1. Co2VGa [Fm-3m]: revTPSS spin contribution to the Co magnetic moment 0.95 μB, spin contribution to the V magnetic moment 0.18 μB
2. Cu2CoSnS4 [I-42m]: DFT-HSE06 spin contribution to the Co magnetic moment 2.51 μB
3. hexagonal B2Co3Y [P6/mmm]: RPBE spin contribution to the Co magnetic moment 0.00 μB
4. tetragonal cobalt difluoride (CoF2) [P4_2/mnm]: rVV10 spin contribution to the Co magnetic moment 2.51 μB [experimental value: ordered moment = 2.57 μB (for Co, at a low temperature)]